When orthorhombic Ag2SO4 is calculated with vdW-DF3-opt2, the a is 5.539 Å, the lattice parameter b is 11.147 Å and the cell parameter along the c axis is 12.459 Å. When it is measured, a = 5.796, b = 10.224, c = 12.667 Å (diffraction, on the paper's own axes). When GdIn3 (space group Pm-3m) is calculated with hybrid DFT (HSE06), the a is 4.647 Å. Experiment gives it a = 4.607 Å (single crystal, 295 K, X-ray diffraction). When monoclinic AlBr3 (space group P21/c) is calculated with optB86b-vdW, the a is 7.455 Å, the lattice parameter b is 6.906 Å, the cell parameter along the c axis is 10.067 Å and the interaxial angle β is 96.70 degrees. We ran revPBE on H-phase Ti2AlN and found that its a is 3.007 Å and its cell parameter along the c axis is 13.712 Å. In the lab, it shows a = 2.999, c = 13.65 Å.